Task: estimate the MACE-MPA-0 (machine-learned potential) result for YFeCd5 (P4/mmm) (+1.6% biaxial strain parallel to (110)) (remark: not the ground state).
Answer: volume per atom 23.2 Å3/atom

Task: estimate the PET-OMat-S (machine-learned potential) result for Cu5Pd (P4/mmm).
Answer: volume per atom 12.4 Å3/atom

Q: What does hybrid DFT (HSE06) give for L12 Cu3Ag (Pm-3m)?
A: The volume per atom is 13.5 Å3/atom.

Task: estimate the PET-OMat-S (machine-learned potential) result for Co4Rh5Zn (P4/mmm) ([100] axis strained uniaxially by +2%).
Answer: volume per atom 13.0 Å3/atom

Q: What does DFT-PBEsol give for MoNi7 (P-6m2) (-1% biaxial strain parallel to (0001))?
A: The volume per atom is 10.8 Å3/atom.

Task: estimate the hybrid DFT (HSE06) result for anti-ReO3-type Na3N.
Answer: volume per atom 26.1 Å3/atom
Measurements on Na3N (Pm-3m) find a volume of 26.37 Å³/atom (293 K, diffraction).

Q: What does DFT (r2SCAN) give for MgPt4Zn3 (I4/mmm) (+1.2% biaxial strain in the (100) plane)?
A: The volume per atom is 14.6 Å3/atom.

Task: estimate the DFT (r2SCAN) result for Ti4Fe5Ga (P4/mmm).
Answer: volume per atom 12.5 Å3/atom

Task: estimate the DFT (r2SCAN) result for Ba2Cu2PAs (P-6m2).
Answer: volume per atom 24.2 Å3/atom

Task: estimate the MACE-MPA-0 (machine-learned potential) result for RhCu (I4_1/amd).
Answer: volume per atom 13.1 Å3/atom

Q: What does MACE-MPA-0 (machine-learned potential) give for NaPdAu3C6N6 (P312) (at p = 8 GPa)?
A: The volume per atom is 14.2 Å3/atom.

Q: What does DFT (r2SCAN) give for LiFeSn2O6 (R3) (parallel spin configuration)?
A: The volume per atom is 11.1 Å3/atom.